Computed values

Compound  Symmetry  Case  measured  Theory  Remark  Result
InP  -  thin (110)-oriented layer, about 8 Å thick, with Sb for the outermost P  -  PBE0@PBE  -  ionization potential (IP) 4.91 eV
InI  -  two-dimensional (2D) nanosheet  -  r²SCAN  -  conduction band minimum below the vacuum level 2.61 eV
demicheleite-(I) (BiSI)  -  (010) slab, 4.2 Å film  BiSI (Pnma): ionisation energy 6.1 eV (approximate, BiOI contamination on sample surface)  r²SCAN  -  ionization potential (IP) 6.66 eV
monoclinic Ga₃Sc₂AlP₃N₃  Cm  -  -  GGA-PBEsol  doubtful  m_e* 0.45 m₀
rock-salt ScN  Fm3̄m  -  -  RPBE  -  Voigt–Reuss–Hill shear modulus 145.8 GPa; VRH Young's modulus 346.8 GPa; C11 354.8 GPa; C12 102.2 GPa; C44 160.4 GPa; Poisson's ratio from the Hill-averaged bulk and shear moduli 0.190
zinc-blende GaN  F-43m  (110) surface, 11.0 Å film  -  DFT-LDA  -  E_surf 2.18 J m-2
MnPt2Ni9  P2/m  neutral Ni vacancy (site 1 of 4), 24-atom cell  -  GGA-PBEsol  -  mean radial displacement of the defect's first coordination shell (positive outward) -0.022 angstrom; largest host-atom relaxation distance 0.125 angstrom
trigonal Sc₂InAl₃N₆  P31m  (101̄0) slab, 4.9 Å film  -  GGA-PBEsol  -  ionization potential (IP) 4.38 eV
stishovite (SiO₂)  -  (110) slab, 12.0 Å film  bulk SiO2 (P42/mnm): optical gap 8.75 eV (single crystal, 290 K, optical absorption threshold)  r²SCAN  -  theoretical band gap 4.87 eV
trigonal GeSi₂C₂Sn  P3m1  neutral vacancy on the Si sublattice (4-fold site), 24-atom cell, from the pure elements  -  GGA-PBEsol  -  defect formation enthalpy ΔH_f 1.04 eV
tetragonal KNiFeAs₂  I4̄m2  (100) slab, 3.8 Å film  -  GGA-PBE  doubtful  mean distance to the closest neighbouring atom 2.507 angstrom; geometric slab thickness excluding atomic radii 3.079 angstrom; shortest interatomic distance d_min 2.243 angstrom
monoclinic ordered Sn₀.₂₅Si₀.₇₅S₂  C2  -  -  GGA-PBE  -  energy relative to the composition-weighted average of SnS₂ and SiS₂ in their I4̄2d forms -4.752 meV atom⁻¹
tetragonal Ta₂Si  I4/mcm  -  a = 6.1 Å (tetragonal)  GGA-PBE  -  unit-cell edge length a 6.192 angstrom; lattice constant c 5.085 angstrom
tetragonal double perovskite Sr₂GaSbO₆  -  neutral vacancy on the O sublattice (4-fold site), 40-atom cell, from the pure elements  -  MACE-MPA-0 (machine-learned potential)  -  defect formation enthalpy ΔH_f 3.52 eV
triclinic MgZn₃Si₄N₈  P1  -  -  PET-OMAD-S (machine-learned potential)  -  bulk modulus 193 GPa
monoclinic Sn₂Pt₂S₃Se₅  Pm  -  -  rVV10  -  E_form -0.40 eV atom⁻¹
cuprostibite (Cu₂Sb)  -  -  formation enthalpy -12.6 kJ/mol (γ)  DFT-LDA  doubtful: it includes the strain energy of another functional's geometry  E_form 0.05 eV atom⁻¹
C11b Hf₂Cu  -  (110) slab, 8.8 Å film  -  DFT-LDA  -  E_vac − E_F 4.22 eV
monoclinic ZrTi₅N₆  C2/m  -  -  PET-MAD-S 1.6 (machine-learned potential)  -  bulk modulus 242 GPa
monoclinic HfO₂  P2₁/c  -  volume 11.53 Å³/atom (diffraction)  GGA-PBE  -  volume 11.7 A^3/atom
cubic CsRbSnBr₆  F4̄3m  (110) slab, 11.8 Å film  -  GGA-PBE  -  E_surf 0.07 J m-2
Al6PAs2Sb3  Pm  neutral As-on-Al antisite (site 4 of 6), 48-atom cell, from the pure elements  -  MACE-MPA-0 (machine-learned potential)  -  defect formation enthalpy ΔH_f 1.40 eV
monoclinic Si₂GeN₄  P2₁/m  O substitutional on N (site 3 of 4), 1 in 16  -  GGA-PBE  -  substitution energy -0.16 eV
W4Cr  R-3m  (0001) surface, 4.5 Å film  -  r²SCAN+rVV10  -  theoretical band gap 0.00 eV